Calculated properties

| crystal | symmetry | case | method | remark | computed energy band gap [eV] | experiment |
|---|---|---|---|---|---|---|
| MgNbIrNi | F-43m | - | rMS-RPBEl | - | 0.00 | - |
| Cd2HgSnS4 | Pmm2 | - | HSE | - | 1.49 | - |
| Cd5ZnSSe5 | R3 | (0001) in-plane biaxial strain of +0.5% | HSE | - | 1.76 | - |
| KAlS2 | Ama2 | - | LDA | - | 3.11 | - |
| Ba2ScBiO6 | Fm-3m | - | revM06 | - | 5.61 | - |
| PbTi2O5 | Pmmn | - | GGA-PBEsol | - | 2.37 | - |
| RhCu2Al3 | Cmmm | - | HSE | - | 0.00 | - |
| SnSiSe4 | I-4 | - | DD-r2SCANH | - | 2.97 | - |
| NaGaAs | C2/m | (001) in-plane biaxial strain of -2% | GLLB-SC | - | 0.94 | - |
| AlTaO4 | P2/c | - | HSE | - | 5.26 | - |
| Zn4Hg3S6Se | R3m | P = 1 GPa | HSE | - | 0.84 | - |
| FrInO2 | I-42d | uniaxial strain ∥ [100]: +2% | DD-r2SCANH | - | 4.20 | - |
| GdAuF6 | R-3 | - | PBEsol+U | - | 0.00 | - |
| Y3Co2Ga | P4/mmm | -2.25% (001) biaxial strain, out-of-plane dimension fixed | LDA (VWN) | - | 0.00 | - |
| ZrRuAg2 | P4/mmm | - | HSE | - | 0.00 | - |
| LuYTl2Te3S | Pm | on the lattice of LaYTl2Te3S | GGA-PBEsol | - | 0.87 | - |
| ZrFe2Ga | Fm-3m | at the lattice parameters of TiFe2Ga | MS2 | - | 0.00 | - |
| HfSSe | P3m1 | at 0.5 GPa | r2SCANh | - | 1.16 | - |
| Sr2Zn3Ge | R-3m | - | HSE | - | 0.00 | - |
| TaV3C4 | Pm-3m | - | HSE | - | 0.00 | - |
| Zn2Cd3SSe4 | Imm2 | (001) in-plane biaxial strain of -0.75% | M06 | doubtful: the k-mesh, or the interpolation on it, may be too coarse | 2.25 | - |
| CdHgZn2Te4 | Cm | -1% uniaxial strain along [100] | HSE | - | 1.26 | - |
| Hf3SeS5 | R3 | - | GW (G0W0@r2SCAN) | - | 2.08 | Hf3SeS5 (alloy, P-3m1): band gap 1.73 eV (300 K, optical absorption edge) |
| NaGaSbH | P3m1 | - | DD-RSH-CAM | - | 1.44 | - |